DFT results

compound  space group  case  method  remark  result  experiment
Cd4Zn2S3Se3  Cm  neutral Se vacancy (site 1 of 3), 36-atom cell  DFT (r2SCAN)  -  computed width of the largest electronic gap close to EF 1.913 eV; computed energy of the lowest unoccupied state relative to the highest occupied state 1.913 eV  -
Fr2PtCl6  Fm-3m  S substituting for Cl, 1 in 24  hybrid DFT (HSE06)  doubtful  computed width of the largest electronic gap close to EF 1.863 eV  -
SbTeI  C2/m  neutral Te-on-Sb antisite, 36-atom cell  B3LYP  -  computed width of the largest electronic gap close to EF 1.108 eV; computed energy of the lowest unoccupied state relative to the highest occupied state 1.108 eV; cell spin magnetic moment 1 μB; maximum site-projected spin moment 0.362 μB  undoped SbTeI (phase not stated): optical gap = 1.28 eV (in the basal plane, E perpendicular to c)
LaSF  P4/nmm  -  hybrid DFT (HSE06)  -  computed width of the largest electronic gap close to EF 2.365 eV; computed energy of the lowest unoccupied state relative to the highest occupied state 2.365 eV  optical gap = 2.8 eV (at an unstated temperature)
Cs2AgInCl6  I4/mmm  -  PBEsol+D3(BJ)  -  computed width of the largest electronic gap close to EF 0.905 eV; computed energy of the lowest unoccupied state relative to the highest occupied state 0.905 eV  -
LuScHfO5  Cmc2_1  -  optPBE-vdW  -  computed width of the largest electronic gap close to EF 4.693 eV; computed energy of the lowest unoccupied state relative to the highest occupied state 4.693 eV  -
Ag2InAsTe4  I-4  P substituting for As, 1 in 4  RS-DDH  -  computed width of the largest electronic gap close to EF 0.882 eV; computed energy of the lowest unoccupied state relative to the highest occupied state 0.882 eV  -
CsLi2BaBr5  P4/mmm  -  hybrid DFT (HSE06)  -  computed width of the largest electronic gap close to EF 5.425 eV; computed energy of the lowest unoccupied state relative to the highest occupied state 5.425 eV  -
In2Al5As5Sb2  Cm  Sn_In center (site 2 of 2), 1 in 6  DFT (r2SCAN)  -  computed width of the largest electronic gap close to EF 0.530 eV; computed energy of the lowest unoccupied state relative to the highest occupied state 0.000 eV  -
Li6Nb2PO6  P1  close pair  hybrid DFT (HSE06)  doubtful  computed width of the largest electronic gap close to EF 1.476 eV  -
titanite-type CaAlTaO5  -  Cd_Al center, 1 in 4  hybrid DFT (HSE06)  -  computed width of the largest electronic gap close to EF 3.881 eV; computed energy of the lowest unoccupied state relative to the highest occupied state 0.652 eV; cell spin magnetic moment 1 μB; maximum site-projected spin moment 0.308 μB  -
WSSe  P-6m2  Br substituting for S, 1 in 8  vdW-DF-cx  -  computed width of the largest electronic gap close to EF 0.520 eV; computed energy of the lowest unoccupied state relative to the highest occupied state 0.000 eV  WSSe (P3m1): optical gap = 1.89 eV (film, 1 layer, 4 K, reflectance contrast and photoluminescence)